Simulation summary

At the DFT (r2SCAN) level, BaNi2(AsO4)2 (space group R-3, no. 148) shows a band gap of the r2SCAN starting point for G0W0 of 3.03 eV. At the r2SCAN meta-GGA level, intermetallic MgPt2Ga (space group I4/mmm, no. 139) shows an incompressibility of 171 GPa. At the r2SCAN meta-GGA level, SrMnO3 (strontium manganite) (space group Pnma, no. 62) shows a theoretical energy gap of 2.83 eV. As measured, SrMnO3 (4H hexagonal perovskite, P63/mmc) has a band gap of 2.5 eV (film, UV-Vis transmission). At the r2SCAN+rVV10 level, NaAlF4 (sodium tetrafluoroaluminate) (space group Cmcm, no. 63) shows a volume per atom of 12.5 Å³/atom. In experiments on it, the volume is 11.86 Å³/atom (293 K, diffraction). According to r2SCAN meta-GGA, Ti2NbRu (space group P4/nmm) has a magnetic moment of 0.00 μ_B/atom. At the DFT (PBEsol) level, intermetallic EuPdSn (space group Pnma, no. 62) shows a f-electron excitation energy to the unoccupied bands in the Hubbard-I approximation of 0.5 eV. According to r2SCAN meta-GGA, the yttrium tin sulfide Y2SnS4 (space group Fd-3m, no. 227) has a magnetic moment of 0.00 μ_B/atom. At the r2SCAN meta-GGA level, intermetallic ZrTiAl2 (space group P4/mmm, no. 123) (remark: the magnetic order is undecided) shows a magnetic moment of 0.04 μ_B/atom. At the HSE06 hybrid DFT level, the gold scandium oxide AuScO2 (space group P6_3/mmc, no. 194) shows a theoretical energy gap of 2.97 eV. According to HSE06 hybrid DFT, AgNiCl3 (space group R-3) has a theoretical energy gap of 3.81 eV. According to r2SCAN meta-GGA, the lanthanum titanium oxide La2Ti3O9 (space group P-3m1, no. 164) has an incompressibility of 200 GPa. According to DFT (PBE), Mg5Be3B12 (space group R-3m) has a heat of formation of -0.04 eV atom⁻¹. At the DFT (PBE) level, AgTaF6 (silver hexafluorotantalate) (space group Fm-3m, no. 225) shows a heat of formation of -2.75 eV atom⁻¹. At the r2SCAN meta-GGA level, the sodium copper oxide Na5Cu4O9 (space group C2/m, no. 12) shows a volume per atom of 11.6 Å³/atom. At the r2SCAN+rVV10 level, Na3MoCl6 (sodium hexachloromolybdate(III)) (space group P-31c, no. 163) shows a magnetic moment of 0.00 μ_B/atom. According to DFT (PBE), the calcium zinc arsenide CaZn2As2 (space group P-3m1, no. 164) has a heat of formation of -0.66 eV atom⁻¹. According to HSE06 hybrid DFT, AlHTe (space group Pmn2_1, no. 31) has a theoretical energy gap of 3.29 eV. According to r2SCAN meta-GGA, β-NiZn (space group Pm-3m, no. 221) has a magnetic moment of 0.10 μ_B/atom. At the AFQMC on cohesion (with the RPA's size correction) level, the strontium calcium nitride SrCa2N2 (space group P-3m1, no. 164) shows an AFQMC cohesive energy of 3.70 eV atom⁻¹ and a fraction of the cohesive energy due to electron correlation of 53 %. At the r2SCANh level, magnesium aluminate spinel (space group Fd-3m, no. 227) shows a volume per atom of 9.4 Å³/atom. In experiments on it, the volume is 9.87 Å³/atom (diffraction). At the r2SCAN meta-GGA level, intermetallic Co3BeAl2 (space group P-3m1, no. 164) shows a heat of formation of -0.39 eV atom⁻¹. According to r2SCAN meta-GGA, the barium iron iridium oxide Ba3Fe2IrO9 (space group R3m, no. 160) has a largest atom-resolved magnetic moment of 3.65 Bohr magnetons, a net magnetization of 0.17 T, a spin polarization ratio at the Fermi energy (absolute value) of 100 % and a ferromagnetic stabilization energy relative to the lowest competing magnetic order of -37 meV per magnetic atom. According to r2SCAN+rVV10, pentahydrite (MgSO4·5H2O) has a magnetic moment of 0.00 μ_B/atom. According to r2SCAN meta-GGA, intermetallic ZrCoZnAl4 (space group P4/mmm, no. 123) has a theoretical energy gap of 0.00 eV.